{"compound": "AlHf2Ti", "space_group": "P4/mmm", "system": "on the lattice of HgHf2Ti", "method": "HSE06", "calculated bandgap energy [eV]": 0.00}
{"compound": "AsCd2P3Si2", "space_group": "C2, no. 5", "method": "PET-OMAD-S (machine-learned potential)", "formation enthalpy [eV/atom]": -0.18}
{"compound": "HfRu3Ta2", "space_group": "P4/mmm, no. 123", "system": "constrained to the HfZr2Ru3 lattice", "method": "MS2", "calculated bandgap energy [eV]": 0.00}
{"compound": "Al2InO6Y", "space_group": "R-3, no. 148", "method": "mBEEF", "formation enthalpy [eV/atom]": -2.94}
{"compound": "Ag2ZnSiSSe3", "space_group": "Cm", "system": "-2.4% biaxial strain in the (100) plane", "method": "HSE06", "calculated bandgap energy [eV]": 1.63}
{"compound": "ordered AlAs0.2Sb0.8", "space_group": "I-4m2, no. 119", "method": "r²SCAN0", "calculated min. direct gap [eV]": 2.373}
{"compound": "InV2", "space_group": "I4/mmm, no. 139", "method": "HSE06", "density of states N(E) averaged over approximately EF ± 0.2 eV [states/eV per atom]": 0.398, "Fermi velocity averaged over the Fermi surface [10⁵ m/s]": 6.239}
{"compound": "Be4OS3", "space_group": "P-43m, no. 215", "system": "constrained to the Be4Se3O lattice", "method": "r2SCAN", "average nearest-neighbour interatomic distance [Å]": 1.983, "average distance from the S site to its 4 nearest neighbors [Å]": 2.180}
{"compound": "β-tellurium(VI) oxide", "system": "-1.2% equibiaxial strain in (0001)", "method": "LAK", "average volume per atom [A^3/atom]": 11.5, "measured": "unstrained TeO3 (R-3c): volume 11.27 Å³/atom (diffraction)"}
{"compound": "AlGa2LaSb4", "space_group": "C2/m, no. 12", "method": "PBEsol", "average volume per atom [A^3/atom]": 25.3}
{"compound": "AsGa5InNP4", "space_group": "R3, no. 146", "method": "LC-ωPBE", "mixing energy relative to In6NP4As and Ga6NP4As in the R3 structure [meV/atom]": 3.323}
{"compound": "ordered Sn0.5Ge0.5C3", "space_group": "P3m1, no. 156", "method": "LDA", "average volume per atom [A^3/atom]": 9.4}
{"compound": "Sr4SeSBr4", "space_group": "C2/m", "method": "rVV10", "remark": "doubtful", "effective mass of electrons [m_e]": 0.71}
{"compound": "V2TiSiC4", "space_group": "P3m1", "system": "on the lattice of Ta2TiSiC4", "method": "PET-OMAD-S (machine-learned potential)", "minimum optical phonon frequency ω_min at the Γ point (imaginary modes negative) [1/cm]": 111.5}
{"compound": "Zr3Sb", "space_group": "Pmmn", "method": "r2SCAN", "formation enthalpy [eV/atom]": -0.43}
{"compound": "gallium(III) arsenide", "space_group": "P42/mnm, no. 136", "method": "HSE06", "lattice parameter a [Å]": 6.942, "lattice constant c [Å]": 4.021, "ρ [g/cm³]": 4.957, "average nearest-neighbour interatomic distance [Å]": 2.446, "shortest Ga–X distance (X in the first shell) [Å]": 2.446, "distance from Ga to its farthest first-shell neighbor [Å]": 2.487, "measured": "GaAs (F-43m): density 5.32 g/cm³ (semi-insulating)"}
{"compound": "Cd2GeSe4", "space_group": "I-42m, no. 121", "system": "+1.6% equibiaxial strain in (001)", "method": "HSE06", "calculated min. direct gap [eV]": 2.367}
{"compound": "HfScCu", "space_group": "I4mm", "method": "PET-MAD-S 1.6 (machine-learned potential)", "minimum optical phonon frequency ω_min at the Γ point (imaginary modes negative) [1/cm]": 130.3}
{"compound": "rhombohedral AlBiO3", "space_group": "R3c, no. 161", "system": "+1.6% equibiaxial strain in (11-20)", "method": "r2SCAN", "minimum optical phonon frequency ω_min at the Γ point (imaginary modes negative) [1/cm]": 64.36, "mean clamped-ion dielectric constant": 5.289, "static refractive index n(0) averaged over directions": 2.300}
{"compound": "ordered W0.25Mo0.75", "space_group": "P4/nmm, no. 129", "method": "r2SCAN", "remark": "doubtful", "density of states N(E) averaged over approximately EF ± 0.2 eV [states/eV per atom]": 0.468}
{"compound": "Sr2MnO3", "space_group": "Immm", "method": "PBEsol+U+SOC", "magnetization M [μB per atom]": 0.61}
{"compound": "BaF4Ge", "space_group": "Amm2, no. 38", "method": "HSE06", "calculated min. direct gap [eV]": 6.038}
{"compound": "Cd3FeSe4", "space_group": "P-42m, no. 111", "method": "MACE-MPA-0 (machine-learned potential)", "average volume per atom [A^3/atom]": 28.2}
{"compound": "AlGa3N2P2", "space_group": "Cmm2, no. 35", "method": "HSE06", "calculated bandgap energy [eV]": 0.43}
{"compound": "ordered AlAs0.5Sb0.5", "space_group": "P-4m2, no. 115", "system": "+1.2% equibiaxial strain in (001)", "method": "r2SCAN", "total energy per atom referenced to zero strain [meV/atom]": 2.331, "mean in-plane stress (negative in compression) [GPa]": 1.180}
{"compound": "Sc3Ru2Tl", "space_group": "P4/mmm", "system": "on the lattice of Sc3Ru2Al", "method": "rev-vdW-DF2", "density of states N(E) averaged over approximately EF ± 0.2 eV [states/eV per atom]": 0.420}
{"compound": "ordered Zr2In0.5Ga0.5", "space_group": "C2/m, no. 12", "method": "PET-OMat-S (machine-learned potential)", "minimum optical phonon frequency ω_min at the Γ point (imaginary modes negative) [1/cm]": 63.42}
{"compound": "Cd2SeTe3Zn2", "space_group": "P3m1, no. 156", "method": "PBEsol", "average volume per atom [A^3/atom]": 29.5}
{"compound": "Al5Rh", "space_group": "I4/mcm, no. 140", "method": "SG4", "density of states N(E) averaged over approximately EF ± 0.4 eV [states/eV per atom]": 0.337}
{"compound": "PtRu", "space_group": "Pmma, no. 51", "method": "BEEF-vdW", "average volume per atom [A^3/atom]": 14.9}
{"compound": "Ga2MgN4Si", "space_group": "I-42m, no. 121", "system": "+3% equibiaxial strain in (001)", "method": "r2SCAN", "remark": "doubtful: two programs disagree under PBEsol", "lattice thermal conductivity κL along c at 300 K [W/mK]": 58.80}
{"compound": "AgZn2I5", "space_group": "P1", "system": "at 1.5 GPa", "method": "PBEsol+D3", "average volume per atom [A^3/atom]": 29.8}